Simulation summary

Q: What does HSE03 give for layered Li2MnO3 [No. 12] (+1.6% uniaxial strain along [010])?
A: The net magnetization is 0.00 μB per atom.

Task: estimate the DFT (r2SCAN) result for MgZnCo2F10 [C2].
Answer: net magnetization 0.57 μB per atom

Q: What does DFT-PBE give for Cr2Ni4Si7Ti2 [No. 139]?
A: The net magnetization is 0.00 μB per atom.

Q: What does r²SCAN+rVV10 give for pyrochlore Mn2O7Y2?
A: The net magnetization is 0.55 μB per atom.
In the lab, Mn2O7Y2 (Fd-3m) shows a saturation moment per atom of 0.4818 μB (powder, 5 K, magnetization versus field).

Q: What does DFT-PBEsol give for CrMoO4 [No. 35]?
A: The net magnetization is 0.00 μB per atom.

Task: estimate the DFT (LDA) result for Co3Pd [No. 65].
Answer: net magnetization 1.38 μB per atom

Q: What does DFT-PBE give for Ru2Si [P63/mmc]?
A: The net magnetization is 0.21 μB per atom.

Q: What does optB86b-vdW give for MnFeNi2 [Pmmm]?
A: The net magnetization is 0.00 μB per atom.

Task: estimate the PW91 result for Hf2O8RuTi [No. 21].
Answer: net magnetization 0.17 μB per atom

Q: What does PBE+U give for EuGdP6 [No. 12]?
A: The net magnetization is 1.76 μB per atom.

Task: estimate the DFT-PBE result for Co4Pd [No. 71].
Answer: net magnetization 1.43 μB per atom

Task: estimate the DFT-PBEsol result for Mn2O7Ta2 [No. 227] (remark: not the ground state).
Answer: net magnetization 0.91 μB per atom

Task: estimate the DFT-PBE result for tetragonal AsFe2 [No. 129] (+1.5% biaxial strain in the (001) plane, other dimensions held).
Answer: net magnetization 1.13 μB per atom

Task: estimate the DFT (r2SCAN) result for VNbO4 [I-4m2].
Answer: net magnetization 0.33 μB per atom

Task: estimate the DFT-PBEsol result for Ba2O6RuSn [No. 225].
Answer: net magnetization 0.21 μB per atom

Task: estimate the rSCAN result for a sheet of C2CoN2S2.
Answer: net magnetization 0.14 μB per atom

Q: What does DFT-PBE give for Mn3Ni3P2Sb [No. 174]?
A: The net magnetization is 0.81 μB per atom.

Task: estimate the DFT-PBEsol result for AsCuMn2Se4 [No. 8].
Answer: net magnetization 0.00 μB per atom

Task: estimate the DFT-PBEsol result for AgBr2Mn [No. 160].
Answer: net magnetization 1.05 μB per atom

Task: estimate the LDA (VWN) result for CeCoO3 [No. 167].
Answer: net magnetization 0.20 μB per atom

Task: estimate the DFT-PBEsol result for CrGe2La [No. 63].
Answer: net magnetization 0.84 μB per atom

Task: estimate the DFT (r2SCAN) result for GaMn3P [No. 221] (remark: not the ground state).
Answer: net magnetization 2.24 μB per atom

Q: What does DFT-PBE give for TiNiSi-type GeMnNi (+2.4% uniaxial strain along [010])?
A: The net magnetization is 0.99 μB per atom.

Q: What does DFT-PBEsol give for CrHfN3V [No. 107] (remark: doubtful)?
A: The net magnetization is 0.22 μB per atom.